{"formula": "CsMnF4", "sg": "P4/n", "xc": "hybrid DFT (HSE06)", "computed widest gap near the Fermi level [eV]": 4.050, "computed gap between filled and empty levels [eV]": 4.050, "largest spin moment on one atom [μB]": 3.455, "experiment": "ordered moment = 4 μB (for Mn, 2.2 K, neutron powder diffraction)"}
{"formula": "CsAlTe₂", "sg": "I4/mcm", "case": "(100) face, 13.4 Å film", "xc": "DFT (r2SCAN)", "ionization potential [eV]": 5.39}